Simulation summary

formula, space group, measured, functional, result
CaZn2AlSi, Imm2, -, r2SCAN, "ħω_p,a 5.7 eV; ω_p (E ∥ b) 5.5 eV; Drude plasma energy ħω_p in the c direction 2.9 eV"
hexagonal GdNiIn, P-62m, -, PBEsol, ħω_p (majority spin) 2.5 eV; majority-spin density of states at the Fermi level 0.43 per eV per atom; λ_ep for majority-spin carriers 0.58; electron–phonon transport coupling constant λ_tr for majority-spin carriers 0.55; ω_p for minority-spin electrons 2.4 eV; Fermi-level DOS of minority-spin electrons 0.51 per eV per atom
tetragonal Co3Pt5, P4/mmm, -, PBEsol, ħω_p (majority spin) 5.3 eV; majority-spin density of states at the Fermi level 0.20 per eV per atom; λ_ep for majority-spin carriers 0.14; electron–phonon transport coupling constant λ_tr for majority-spin carriers 0.13; ω_p for minority-spin electrons 4.0 eV; Fermi-level DOS of minority-spin electrons 0.65 per eV per atom
orthorhombic ScNiSi3, Cmmm, -, r2SCAN, free-carrier plasma frequency 4.2 eV; Fermi velocity v_F (rms) 0.65 ×10⁶ m/s; Allen–Dynes logarithmically averaged phonon energy 22 meV; ħω̄_2 26 meV; product λ⟨ω²⟩ of electron-phonon coupling strength and mean-square phonon energy 280 meV²; median phonon energy weighted by α²F(ω)/ω 21 meV
hexagonal Zr2NiP2, P6_3/mmc, -, r2SCAN, free-carrier plasma frequency 2.4 eV; Fermi velocity v_F (rms) 0.48 ×10⁶ m/s; Allen–Dynes logarithmically averaged phonon energy 21 meV; ħω̄_2 25 meV; product λ⟨ω²⟩ of electron-phonon coupling strength and mean-square phonon energy 93 meV²; median phonon energy weighted by α²F(ω)/ω 20 meV
tetragonal Ti5S4, I4/m, -, r2SCAN, free-carrier plasma frequency 2.4 eV; Fermi velocity v_F (rms) 0.19 ×10⁶ m/s; DOS at E_F summed over both spin channels 0.98 per eV per atom; dimensionless electron–phonon coupling (EPC) strength λ 0.78; λ_tr 0.77; phonon energy at which the cumulative transport electron-phonon coupling reaches half its total 25 meV
monoclinic Sc6Te2S, C2/m, -, r2SCAN, free-carrier plasma frequency 2.3 eV; Fermi velocity v_F (rms) 0.25 ×10⁶ m/s; DOS at E_F summed over both spin channels 0.70 per eV per atom; dimensionless electron–phonon coupling (EPC) strength λ 0.37; λ_tr 0.41; phonon energy at which the cumulative transport electron-phonon coupling reaches half its total 18 meV
RuB, P-6m2, -, r2SCAN, free-carrier plasma frequency 6.0 eV; Fermi velocity v_F (rms) 0.74 ×10⁶ m/s; DOS at E_F summed over both spin channels 0.25 per eV per atom; dimensionless electron–phonon coupling (EPC) strength λ 0.24; λ_tr 0.24; phonon energy at which the cumulative transport electron-phonon coupling reaches half its total 32 meV
hexagonal ScZrSnC, P6_3mc, -, PBEsol + SOC, free-carrier plasma frequency 3.6 eV; Fermi velocity v_F (rms) 0.59 ×10⁶ m/s; Allen–Dynes logarithmically averaged phonon energy 25 meV; ħω̄_2 36 meV; product λ⟨ω²⟩ of electron-phonon coupling strength and mean-square phonon energy 230 meV²; median phonon energy weighted by α²F(ω)/ω 25 meV
tetragonal GdRh2B2C, I4/mmm, -, PBEsol, ħω_p (majority spin) 3.4 eV; majority-spin density of states at the Fermi level 0.19 per eV per atom; λ_ep for majority-spin carriers 0.39; electron–phonon transport coupling constant λ_tr for majority-spin carriers 0.39; ω_p for minority-spin electrons 3.0 eV; Fermi-level DOS of minority-spin electrons 0.20 per eV per atom
cubic ordered Hf0.25Ti0.75N, Pm-3m, -, r2SCAN, free-carrier plasma frequency 7.6 eV; Fermi velocity v_F (rms) 0.74 ×10⁶ m/s; Allen–Dynes logarithmically averaged phonon energy 28 meV; ħω̄_2 36 meV; product λ⟨ω²⟩ of electron-phonon coupling strength and mean-square phonon energy 1100 meV²; median phonon energy weighted by α²F(ω)/ω 25 meV
orthorhombic ZrSn2, Fddd, -, PBEsol + SOC, "ħω_p,a 4.7 eV; ω_p (E ∥ b) 4.5 eV; Drude plasma energy ħω_p in the c direction 4.3 eV"
orthorhombic Ba3Al2Ge2, Immm, -, r2SCAN, free-carrier plasma frequency 2.1 eV; Fermi velocity v_F (rms) 0.36 ×10⁶ m/s; DOS at E_F summed over both spin channels 0.40 per eV per atom; dimensionless electron–phonon coupling (EPC) strength λ 0.35; λ_tr 0.37; phonon energy at which the cumulative transport electron-phonon coupling reaches half its total 12 meV
HoAu2, I4/mmm, -, r2SCAN, free-carrier plasma frequency 5.1 eV; Fermi velocity v_F (rms) 0.79 ×10⁶ m/s; Allen–Dynes logarithmically averaged phonon energy 9.0 meV; ħω̄_2 11 meV; product λ⟨ω²⟩ of electron-phonon coupling strength and mean-square phonon energy 25 meV²; median phonon energy weighted by α²F(ω)/ω 8.7 meV
HfZrC2, P4/mmm, -, r2SCAN, free-carrier plasma frequency 3.3 eV; Fermi velocity v_F (rms) 0.67 ×10⁶ m/s; DOS at E_F summed over both spin channels 0.12 per eV per atom; dimensionless electron–phonon coupling (EPC) strength λ 0.19; λ_tr 0.21; phonon energy at which the cumulative transport electron-phonon coupling reaches half its total 56 meV
SrNiGe3, I4mm, -, r2SCAN, free-carrier plasma frequency 4.8 eV; Fermi velocity v_F (rms) 0.70 ×10⁶ m/s; DOS at E_F summed over both spin channels 0.34 per eV per atom; dimensionless electron–phonon coupling (EPC) strength λ 0.42; λ_tr 0.41; phonon energy at which the cumulative transport electron-phonon coupling reaches half its total 16 meV
orthorhombic Pd2In, Pnma, -, r2SCAN, free-carrier plasma frequency 5.3 eV; Fermi velocity v_F (rms) 0.66 ×10⁶ m/s; DOS at E_F summed over both spin channels 0.41 per eV per atom; dimensionless electron–phonon coupling (EPC) strength λ 0.27; λ_tr 0.27; phonon energy at which the cumulative transport electron-phonon coupling reaches half its total 12 meV
La5PtSe4, I4/mmm, -, r2SCAN, "ħω_p,a 3.3 eV; Drude plasma energy ħω_p in the c direction 2.4 eV"
tetragonal CaNi2As2, I4/mmm, "plasma energy 4.34 eV (single crystal, in the basal plane, 300 K, ab-plane reflectance)", r2SCAN, free-carrier plasma frequency 4.9 eV; Fermi velocity v_F (rms) 0.58 ×10⁶ m/s; DOS at E_F summed over both spin channels 0.44 per eV per atom; dimensionless electron–phonon coupling (EPC) strength λ 0.53; λ_tr 0.55; phonon energy at which the cumulative transport electron-phonon coupling reaches half its total 8.7 meV
tetragonal TiIrPtZn, I-4m2, -, PBEsol + SOC, free-carrier plasma frequency 5.0 eV; Fermi velocity v_F (rms) 0.65 ×10⁶ m/s; Allen–Dynes logarithmically averaged phonon energy 17 meV; ħω̄_2 21 meV; product λ⟨ω²⟩ of electron-phonon coupling strength and mean-square phonon energy 93 meV²; median phonon energy weighted by α²F(ω)/ω 16 meV
tetragonal BaMg2Si2, I4/mmm, -, r2SCAN, free-carrier plasma frequency 2.0 eV; Fermi velocity v_F (rms) 0.49 ×10⁶ m/s; DOS at E_F summed over both spin channels 0.15 per eV per atom; dimensionless electron–phonon coupling (EPC) strength λ 0.21; λ_tr 0.24; phonon energy at which the cumulative transport electron-phonon coupling reaches half its total 18 meV
tetragonal CaAu4Cd2, I4/mmm, -, r2SCAN, free-carrier plasma frequency 5.6 eV; Fermi velocity v_F (rms) 0.92 ×10⁶ m/s; DOS at E_F summed over both spin channels 0.29 per eV per atom; dimensionless electron–phonon coupling (EPC) strength λ 0.35; λ_tr 0.36; phonon energy at which the cumulative transport electron-phonon coupling reaches half its total 7.1 meV
rhombohedral Zr3NbC2N2, R-3m, -, r2SCAN, "ħω_p,a 6.4 eV; Drude plasma energy ħω_p in the c direction 5.7 eV"
tetragonal TiW7, P4/mmm, -, r2SCAN, free-carrier plasma frequency 6.1 eV; Fermi velocity v_F (rms) 0.81 ×10⁶ m/s; Allen–Dynes logarithmically averaged phonon energy 20 meV; ħω̄_2 23 meV; product λ⟨ω²⟩ of electron-phonon coupling strength and mean-square phonon energy 88 meV²; median phonon energy weighted by α²F(ω)/ω 20 meV